DFT results

* monoclinic ordered AlAs0.875Sb0.125 [Pm], +1.2% uniaxial strain along [010]: MACE-MPA-0 (machine-learned potential) average volume per atom 24.2 Å3/atom
* rhombohedral Al2CS [R3m], +0.5% uniaxial strain along [1-100]: GGA-PBEsol average volume per atom 15.4 Å3/atom
* Sn5Zn3O8 [P4mm]: rev-vdW-DF2 average volume per atom 17.3 Å3/atom
* orthorhombic tungsten monoboride, at 10 GPa: r²SCAN average volume per atom 10.1 Å3/atom [experimental value: WB (I41/amd) at ambient pressure: volume 10.27 Å³/atom (diffraction)]
* tetragonal WZr2C3 [I4/mmm]: MACE-MPA-0 (machine-learned potential) average volume per atom 12.1 Å3/atom
* tetragonal NbTiPb2O6 [P4/mmm], at 10 GPa: PET-OMAD-S (machine-learned potential) average volume per atom 12.0 Å3/atom
* trigonal InGa2Sb3 [P3m1]: PBE+D3(BJ) average volume per atom 31.3 Å3/atom
* SnGe2S3 [I4/mmm]: GGA-PBE average volume per atom 21.8 Å3/atom
* orthorhombic GaCuSeTe [I2_12_12_1], +2% biaxial strain in the (001) plane: LDA average volume per atom 23.7 Å3/atom
* titania(B), +2.4% biaxial strain in the (010) plane: Buckingham (force field) average volume per atom 12.3 Å3/atom [experimental value: unstrained TiO2 (P42/mnm): volume 10.41 Å³/atom (diffraction)]
* rhombohedral Nb3Ru2N5 [R-3m], at 12 GPa: PET-OMat-S (machine-learned potential) average volume per atom 10.1 Å3/atom
* tetragonal Bi2Ca4O [I4/mmm], -1.5% uniaxial strain along [001]: GGA-PBEsol average volume per atom 25.6 Å3/atom